Calculated properties

rSCAN run on Sn2GeSi (Pmm2), (100) plane strained biaxially by -0.75% finished: density of states within about 0.2 eV of the Fermi level = 0.038 states/eV per atom
DFT (LDA) run on Ag3BO3 (R32) (remark: doubtful: the average over energy may be far from the value at the Fermi level itself, and can even change the other way) finished: density of states within about 0.2 eV of the Fermi level = 0.230 states/eV per atom
DFT-PBEsol run on Co3Ni3Cd2N2 (Pmmm), +4.5% uniaxial deformation along [100], cell otherwise fixed finished: density of states within about 0.2 eV of the Fermi level = 0.880 states/eV per atom, spin polarisation near the Fermi level = -49.82 %, largest spin moment on one atom = 1.067 μB, energy relative to the unstrained cell = 22.52 meV/atom, uniaxial stress, positive in tension = 13.55 GPa
DFT-PBE run on MnRuAs (P-62m), (0001) plane strained biaxially by -1% finished: density of states within about 0.2 eV of the Fermi level = 0.471 states/eV per atom, spin polarisation near the Fermi level = -24.36 %, largest spin moment on one atom = 3.553 μB, energy relative to the unstrained cell = 2.650 meV/atom, mean in-plane stress, positive in tension = -2.823 GPa
TPSS run on GeSi3C3Sn (Pmm2), -1.5% axial strain in the [100] direction finished: density of states within about 0.2 eV of the Fermi level = 0.156 states/eV per atom
DFT-PBEsol run on TiIr2PtSi4 (Pm), -1% uniaxial strain along [010] finished: density of states within about 0.2 eV of the Fermi level = 0.477 states/eV per atom, energy relative to the unstrained cell = 0.347 meV/atom, uniaxial stress, positive in tension = -0.863 GPa
DFT (r2SCAN) run on NaCl-type VH finished: density of states within about 0.2 eV of the Fermi level = 0.765 states/eV per atom, mean Fermi velocity = 2.874 10⁵ m/s
DFT-PBE run on NbMoN2 (P-3m1), (10-10) plane strained biaxially by +1.2% finished: density of states within about 0.2 eV of the Fermi level = 0.427 states/eV per atom, mean Fermi velocity = 5.624 10⁵ m/s, energy relative to the unstrained cell = 6.444 meV/atom, mean in-plane stress, positive in tension = 7.914 GPa
DFT-PBE run on GaTaCGe (R3m) finished: density of states within about 0.2 eV of the Fermi level = 0.387 states/eV per atom, mean Fermi velocity = 6.792 10⁵ m/s
optB88-vdW run on GeSn7 (P-43m), +1.6% uniaxial strain along [110], other dimensions held finished: density of states within about 0.2 eV of the Fermi level = 0.112 states/eV per atom, energy relative to the unstrained cell = 1.781 meV/atom, uniaxial stress, positive in tension = 1.032 GPa
DFT-PBE run on PbSnSbBi (R3m) finished: density of states within about 0.2 eV of the Fermi level = 0.518 states/eV per atom, mean Fermi velocity = 6.529 10⁵ m/s
rev-vdW-DF2 run on LuH2 (Fm-3m), fixed LaH2 cell finished: density of states within about 0.2 eV of the Fermi level = 0.261 states/eV per atom, mean Fermi velocity = 6.005 10⁵ m/s, shear modulus (Hill average) = 24.09 GPa, Young's modulus (Hill average) = 46.72 GPa, elastic constant C11 = 52.20 GPa, elastic constant C12 = -4.06 GPa
DFT-PBEsol run on PtPdNi2 (C2/m), +1% axial strain in the [100] direction finished: density of states within about 0.2 eV of the Fermi level = 1.520 states/eV per atom, mean Fermi velocity = 2.573 10⁵ m/s, spin polarisation near the Fermi level = -68.65 %, largest spin moment on one atom = 0.783 μB, energy relative to the unstrained cell = 1.205 meV/atom, uniaxial stress, positive in tension = 2.907 GPa
DFT-PBE run on CuBe2As2 (P-3m1) finished: density of states within about 0.2 eV of the Fermi level = 0.278 states/eV per atom
DFT-PBEsol run on NaCl-type HfC finished: density of states within about 0.2 eV of the Fermi level = 0.144 states/eV per atom, shear modulus (Hill average) = 193.4 GPa, Young's modulus (Hill average) = 463.1 GPa, elastic constant C11 = 555.3 GPa, elastic constant C12 = 104.3 GPa, elastic constant C44 = 174.6 GPa; vs measured: shear modulus = 193 GPa (300 K), Young's modulus = 480 GPa (ceramic), C11 = 500 GPa, C12 = 114 GPa (B1 NaCl, 298 K), C44 = 180 GPa (B1 NaCl, 298 K)
DFT (r2SCAN) run on NbSe2, sheet finished: density of states within about 0.2 eV of the Fermi level = 0.856 states/eV per atom
DFT-PBE run on WRe (Cmmm), (100) plane strained biaxially by +2% finished: density of states within about 0.2 eV of the Fermi level = 0.876 states/eV per atom, mean Fermi velocity = 6.498 10⁵ m/s, energy relative to the unstrained cell = 16.66 meV/atom, mean in-plane stress, positive in tension = 8.206 GPa
optB88-vdW run on W3Se4Te2 (P3m1), fixed Pt3Se4Te2 cell (remark: doubtful) finished: density of states within about 0.2 eV of the Fermi level = 0.765 states/eV per atom
DFT-PBEsol run on WTiSe3Te (P3m1) finished: density of states within about 0.2 eV of the Fermi level = 0.344 states/eV per atom
revPBE run on Ti3CN2 (I4/mmm), fixed Hf3CN2 cell finished: density of states within about 0.2 eV of the Fermi level = 0.448 states/eV per atom
DFT-PBE run on V2AlC MAX phase, external pressure of 3 GPa finished: density of states within about 0.2 eV of the Fermi level = 0.565 states/eV per atom
DFT (LDA) run on LiGaNb2O6 (Pmm2), external pressure of 8 GPa finished: density of states within about 0.2 eV of the Fermi level = 0.396 states/eV per atom
DFT-PBEsol run on LaRhGa3 (I4mm) finished: density of states within about 0.2 eV of the Fermi level = 0.608 states/eV per atom
DFT-PBE run on Si2GeSn (P3m1), +2.4% biaxial strain in the (10-10) plane, other dimensions held finished: density of states within about 0.2 eV of the Fermi level = 0.031 states/eV per atom, energy relative to the unstrained cell = 12.97 meV/atom, mean in-plane stress, positive in tension = 3.377 GPa
DFT-PBEsol run on SrSn3 (Pm-3m) (remark: doubtful) finished: density of states within about 0.2 eV of the Fermi level = 0.336 states/eV per atom, mean Fermi velocity = 5.150 10⁵ m/s
LDA+SOC run on MoTaTe4 (P-6m2) finished: density of states within about 0.2 eV of the Fermi level = 0.497 states/eV per atom
DFT-PBE run on LiAlPb2O6 (Pmm2) (remark: doubtful) finished: density of states within about 0.2 eV of the Fermi level = 0.167 states/eV per atom
DFT-PBEsol run on AgCu2Al2 (R3m) finished: density of states within about 0.2 eV of the Fermi level = 0.307 states/eV per atom, Drude plasma energy (mean over directions) = 7.046 eV, Drude plasma energy (in the basal plane) = 7.046 eV, Drude plasma energy (along c) = 7.046 eV, resistivity times mean free path, ρλ (mean over directions) = 9.999 10⁻¹⁶ Ω m², resistivity times mean free path, ρλ (in the basal plane) = 9.365 10⁻¹⁶ Ω m²
DFT-PBEsol run on LuOs2Si2 (I4/mmm), (100) plane strained biaxially by -1.5% finished: density of states within about 0.2 eV of the Fermi level = 0.568 states/eV per atom, energy relative to the unstrained cell = 7.722 meV/atom, mean in-plane stress, positive in tension = -5.185 GPa
DFT-PBE run on TaNbWC3 (P3m1), (0001) plane strained biaxially by -1% finished: density of states within about 0.2 eV of the Fermi level = 0.403 states/eV per atom, energy relative to the unstrained cell = 4.074 meV/atom, mean in-plane stress, positive in tension = -5.811 GPa
DFT (LDA) run on Fe4Co3Ni (P4/mmm), +1.12% shear strain between [100] and [001] finished: density of states within about 0.2 eV of the Fermi level = 1.064 states/eV per atom, spin polarisation near the Fermi level = -72.60 %, largest spin moment on one atom = 2.659 μB
WC run on FeCo2Ni (P4/mmm) finished: density of states within about 0.2 eV of the Fermi level = 0.926 states/eV per atom, mean Fermi velocity = 3.068 10⁵ m/s, spin polarisation near the Fermi level = -63.08 %, largest spin moment on one atom = 2.682 μB